First-principles data

KAg2PO3S (Cm) by r²SCAN+D3(BJ) => mean electronic relative permittivity 4.186, long-wavelength refractive index (mean over directions) 2.046
Cd2ZnS2Te (I-4m2) by AK13 => mean electronic relative permittivity 5.400, long-wavelength refractive index (mean over directions) 2.324
NaLiCa2AsP (Pmm2), 1 + 1 superlattice by LDA => mean electronic relative permittivity 6.423, long-wavelength refractive index (mean over directions) 2.534
Rb2TeS2 (Cmc21), +2% (001) biaxial strain by PBEsol (remark: doubtful) => mean electronic relative permittivity 6.426, long-wavelength refractive index (mean over directions) 2.535
K3HCl2 (P-3m1), under uniaxial strain of +1.5% in the [11-20] direction by PBEsol+D3(BJ) => mean electronic relative permittivity 2.488, long-wavelength refractive index (mean over directions) 1.577
HfSn3O8 (P2) by r²SCAN+D3(BJ)-ATM => mean electronic relative permittivity 4.216, long-wavelength refractive index (mean over directions) 2.053
Rb2Sb2SSe3 (P1) by PBEsol => mean electronic relative permittivity 5.947, long-wavelength refractive index (mean over directions) 2.439
Al3InN4 (P-43m) by N12 => mean electronic relative permittivity 5.199, long-wavelength refractive index (mean over directions) 2.280, birefringence (extraordinary less ordinary index) 0.000
HgMg3S4 (R3m) by HLE16 => mean electronic relative permittivity 3.906, long-wavelength refractive index (mean over directions) 1.976
BaSe3 (P-421m), on the lattice of BaTe3 by r2SCAN (remark: doubtful) => mean electronic relative permittivity 5.537, long-wavelength refractive index (mean over directions) 2.353
Ga2Se3 (gallium(III) selenide) (I41md), +2.4% biaxial (001) strain at constant perpendicular cell length by r²SCAN+D3(BJ)-ATM => mean electronic relative permittivity 5.330, long-wavelength refractive index (mean over directions) 2.309, birefringence (extraordinary less ordinary index) -0.088 [expt.: unstrained Ga2Se3 (F-43m): refractive index 2.7 (Wemple-DiDomenico fit to the index from reflectance below the gap); unstrained Ga2Se3 (phase not stated): electronic permittivity 8.9]
RbAlO2 (rubidium aluminate) (I-42d) by r²SCAN+D3(BJ) => mean electronic relative permittivity 2.718, long-wavelength refractive index (mean over directions) 1.649, birefringence (extraordinary less ordinary index) -0.008
Pb4CdTeSe4 (I4/m) by PBEsol (remark: doubtful) => mean electronic relative permittivity 21.79, long-wavelength refractive index (mean over directions) 4.668
Sr2ZnO3 (Pnma), +1% (100) biaxial strain by r²SCAN+D3(BJ) => mean electronic relative permittivity 3.771, long-wavelength refractive index (mean over directions) 1.942
Ba5OSe4 (Immm) by r²SCAN+D3(BJ) => mean electronic relative permittivity 4.730, long-wavelength refractive index (mean over directions) 2.175
BaVPO6 (P312) by PBEsol+U => mean electronic relative permittivity 4.490, long-wavelength refractive index (mean over directions) 2.119
Ti4Pt4Si3Ge (P-43m) by PBEsol (remark: doubtful) => mean electronic relative permittivity 18.25, long-wavelength refractive index (mean over directions) 4.272
SnPbAuI7 (P1) by PBEsol (remark: doubtful) => mean electronic relative permittivity 9.581, long-wavelength refractive index (mean over directions) 3.095
KBaBi (F-43m) by r2SCAN => mean electronic relative permittivity 6.058, long-wavelength refractive index (mean over directions) 2.461, birefringence (extraordinary less ordinary index) 0.000
Ba3BPO3 (P63/mmc) by r2SCAN => mean electronic relative permittivity 4.694, long-wavelength refractive index (mean over directions) 2.167
trirutile zinc tantalate, uniaxial strain ∥ [001]: +3%, transverse dimensions constant by r²SCAN+D3(BJ) => mean electronic relative permittivity 5.147, long-wavelength refractive index (mean over directions) 2.269, birefringence (extraordinary less ordinary index) 0.088
Ba2AuO2I (R-3m) by r2SCAN => mean electronic relative permittivity 3.813, long-wavelength refractive index (mean over directions) 1.953, birefringence (extraordinary less ordinary index) 0.045
Li2BaSrP2 (P-3m1) by PBEsol (remark: doubtful) => mean electronic relative permittivity 8.844, long-wavelength refractive index (mean over directions) 2.974
Li2SrSnTe2Se2 (Fmm2) by PBEsol (remark: doubtful) => mean electronic relative permittivity 7.697, long-wavelength refractive index (mean over directions) 2.774
CsLiHgTe2 (Cmme) by PBEsol => mean electronic relative permittivity 5.937, long-wavelength refractive index (mean over directions) 2.437
Mg2Si2PSbAs2 (C2) by PBEsol (remark: doubtful) => mean electronic relative permittivity 10.98, long-wavelength refractive index (mean over directions) 3.313
ZnTiO3 (Cmc21) by r²SCAN+D3(BJ) => mean electronic relative permittivity 5.485, long-wavelength refractive index (mean over directions) 2.342
MgSnP2O8 (C2/m), -1% (100) biaxial strain by r²SCAN+D3(BJ) => mean electronic relative permittivity 2.892, long-wavelength refractive index (mean over directions) 1.701
Cd2GeO4 (cadmium orthogermanate) (C2/m) by PBEsol (remark: doubtful) => mean electronic relative permittivity 6.096
SrTiO3 (strontium titanate) (P21/m), under uniaxial strain of -1.5% in the [001] direction by r²SCAN+D3(BJ)-ATM => mean electronic relative permittivity 3.366, long-wavelength refractive index (mean over directions) 1.835 [expt.: unstrained SrTiO3 (Pm-3m): electronic permittivity 6.1 (from refractive index squared); unstrained SrTiO3 (phase not stated): refractive index 2.38 (4.2 to 300 K)]
Cs2KNaOAt2 (Immm) by r2SCAN => mean electronic relative permittivity 3.213, long-wavelength refractive index (mean over directions) 1.792
Ga2Al2BP5 (R3m), +0.5% biaxial strain in the (10-10) plane by PBEsol (remark: doubtful) => mean electronic relative permittivity 9.785, long-wavelength refractive index (mean over directions) 3.128